{"compound": "InGa5Te3Se3", "space_group": "Cm", "system": "+1% biaxial strain in the (001) plane, other dimensions held", "method": "r2SCAN+D3(BJ)", "calculated lowest direct bandgap [eV]": 1.322}
{"compound": "SnGe3Se3Te", "space_group": "Pm", "system": "shear strain of +3.38% between the [010] and [100] directions", "method": "GW (G0W0 from PBE)", "calculated lowest direct bandgap [eV]": 0.970}
{"compound": "Al2PSb", "space_group": "I-42d", "system": "uniaxial strain ε = -2.4% along [100]", "method": "GGA-PBEsol", "calculated lowest direct bandgap [eV]": 1.142}
{"compound": "C2H6Hg2O6S2", "space_group": "C2/c", "system": "at 3 GPa", "method": "HSEsol+SOC", "calculated lowest direct bandgap [eV]": 4.273}
{"compound": "ZrCaO3", "space_group": "Amm2", "method": "vdW-DF", "calculated lowest direct bandgap [eV]": 4.066}
{"compound": "Mg2Cu3SbO6", "space_group": "R-3c", "system": "-2.4% biaxial strain in the (10-10) plane, other dimensions held", "method": "N12-SX", "calculated lowest direct bandgap [eV]": 2.774}
{"compound": "AlTlPAs", "space_group": "Cm", "method": "evGW0@r2SCAN", "calculated lowest direct bandgap [eV]": 0.895}
{"compound": "Mg4S2SeTe", "space_group": "I-42m", "method": "HSE06 hybrid DFT", "calculated lowest direct bandgap [eV]": 3.185}
{"compound": "ZnLa2BaS5", "space_group": "I4/mcm", "method": "HSE06 hybrid DFT", "calculated lowest direct bandgap [eV]": 2.348}
{"compound": "Al2GaInP2SbAs", "space_group": "Cm", "system": "biaxial ε∥ = -3%, (010) plane", "method": "r2SCAN meta-GGA", "calculated lowest direct bandgap [eV]": 0.536}
{"compound": "Pb3O4", "space_group": "Pbam", "method": "B3PW91", "calculated lowest direct bandgap [eV]": 2.955, "median photon energy of the optical transitions [eV]": 7.067}
{"compound": "Sr10N4SeS3", "space_group": "P1", "system": "biaxial ε∥ = -3%, (010) plane", "method": "HSE06 hybrid DFT", "calculated lowest direct bandgap [eV]": 1.823, "harmonic mean of the directional hole effective masses [mₑ]": 1.626, "E_strained − E_unstrained [meV per atom]": 16.09, "average of the two in-plane principal stresses (tension taken as positive) [GPa]": -3.499}
{"compound": "C4H9NO2Se", "space_group": "P-1", "system": "in the unit cell of C4H9NO2S", "method": "r2SCAN+D3(BJ)-ATM", "calculated lowest direct bandgap [eV]": 4.378}
{"compound": "V2CaBaO7", "space_group": "C2", "method": "r2SCANh", "calculated lowest direct bandgap [eV]": 4.819}
{"compound": "NbSr4Sb3O14", "space_group": "Cm", "system": "biaxial ε∥ = +1%, (001) plane", "method": "GGA-PBEsol", "calculated lowest direct bandgap [eV]": 0.698}
{"compound": "ZnHg3Se4", "space_group": "Amm2", "method": "HSE06 hybrid DFT", "calculated lowest direct bandgap [eV]": 0.302}
{"compound": "PtTiZr2S8", "space_group": "P2/m", "system": "uniaxial strain ε = +3.6% along [010]", "method": "r2SCANh", "calculated lowest direct bandgap [eV]": 1.321}
{"compound": "Zn3CdMg3O7", "space_group": "R3m", "system": "biaxial ε∥ = +2.4%, (0001) plane", "method": "LAK", "calculated lowest direct bandgap [eV]": 1.236}
{"compound": "SnIn2Te", "space_group": "I-42d", "method": "HSE06 hybrid DFT", "calculated lowest direct bandgap [eV]": 0.250}
{"compound": "coesite (SiO2)", "space_group": "C2/c", "system": "+2% biaxial strain in the (100) plane, other dimensions held", "method": "r2SCAN meta-GGA", "calculated lowest direct bandgap [eV]": 6.323, "experiment": "unstrained SiO2 (P42/mnm): optical gap 8.75 eV (single crystal, 290 K, optical absorption threshold)"}
{"compound": "CdSc2SnO6", "space_group": "R3", "system": "-0.5% uniaxial strain along [0001]", "method": "HSE06 hybrid DFT", "calculated lowest direct bandgap [eV]": 4.300, "median photon energy of the optical transitions [eV]": 9.461}
{"compound": "B4P3As", "space_group": "I-42m", "system": "uniaxial strain ε = -3% along [001]", "method": "HSE06 hybrid DFT", "calculated lowest direct bandgap [eV]": 1.546}
{"compound": "Al5P2AsSb2", "space_group": "Imm2", "system": "at 1.5 GPa", "method": "HSE06 hybrid DFT", "calculated lowest direct bandgap [eV]": 1.520}
{"compound": "BaSiCl6", "space_group": "Fm-3m", "method": "HSEsol+SOC", "calculated lowest direct bandgap [eV]": 4.330}
{"compound": "Ti2Al2O7", "space_group": "Fd-3m", "method": "GGA-PBEsol", "calculated lowest direct bandgap [eV]": 0.511}
{"compound": "AgCNSe", "space_group": "Pnnm", "method": "HSE06 hybrid DFT", "calculated lowest direct bandgap [eV]": 3.106}
{"compound": "GeIBr2", "space_group": "C2/m", "system": "at 3 GPa", "method": "evGW0@r2SCAN", "calculated lowest direct bandgap [eV]": 4.437}
{"compound": "Ga2PAs", "space_group": "P-4m2", "method": "GGA-PBEsol", "calculated lowest direct bandgap [eV]": 1.056, "experiment": "GaP0.5As0.5 (alloy, F-43m): smallest direct gap 2.04 eV (polycrystal, 1e+17 carriers per cm³, 300 K, electroreflectance)"}
{"compound": "Ti3Si5C8", "space_group": "P3m1", "method": "MGGAC", "calculated lowest direct bandgap [eV]": 1.524}
{"compound": "C20H28Br2O4", "space_group": "P21/c", "method": "vdW-DF3-opt2", "calculated lowest direct bandgap [eV]": 3.709}
{"compound": "AlBr2I", "space_group": "C2/m", "method": "HSE06+D3", "calculated lowest direct bandgap [eV]": 4.144, "Hill-averaged shear modulus GH [GPa]": 8.02, "Hill-averaged Young's modulus [GPa]": 20.36, "ν_VRH": 0.270}
{"compound": "La2In2SeS5", "space_group": "Cm", "method": "rev-vdW-DF2", "calculated lowest direct bandgap [eV]": 0.751}